Computed values

1. CuLi2Cl3 (space group P-3m1): DFT-PBE hole mass (harmonic mean over directions) 2.558 m_e
2. PbCsCl3 (space group Amm2): DFT-HSE06 calculated band gap 3.19 eV
3. GeSn3S7Se (space group P3m1): r²SCAN+rVV10 calculated smallest direct gap 0.967 eV
4. Ru2WTi (space group Pmma): DFT-r2SCAN (remark: doubtful: it includes the strain energy of another functional's geometry) energy of formation -0.32 eV/atom
5. cubic SrCl2, starting space group Pbcn: MS2 calculated band gap 5.99 eV; vs lab value: band gap = 7.5 eV
6. Zn2BaAs2 (space group Pnma), -3% uniaxial strain parallel to [100]: DFT (LDA) calculated band gap 0.00 eV; vs lab value: unstrained Zn2BaAs2 (tetragonal ThCr2Si2-type (beta), I4/mmm): band gap = 0.23 eV (ceramic, four-probe dc conductivity)
7. Ag2Cu3NiSn2 (space group Pm), +1.5% biaxial strain in the (100) plane: DFT-PBE (remark: doubtful) energy relative to the unstrained cell 2.511 meV/atom
8. WS2 (space group P6_3/mmc), biaxial ε∥ = -2%, (0001) plane: PBE+D3(BJ) lowest optical phonon at the zone centre (negative if imaginary) 30.69 cm⁻¹, mean electronic relative permittivity 11.52, long-wavelength refractive index (mean over directions) 3.394, birefringence (extraordinary less ordinary index) -1.082; vs lab value: WS2 (P63/mmc): size of the birefringence = 1.31 (roughly, optically negative, for light of 1,550 nm, by spectroscopic ellipsometry, on exfoliated multilayer flakes); unstrained WS2 (3R, R3m): electronic permittivity = 6.8 (along c, from reflectance at 0.83 um, at liquid-nitrogen temperature); unstrained WS2 (P63/mmc): refractive index = 3.75 (at 1550 nm, in the basal plane, spectroscopic ellipsometry)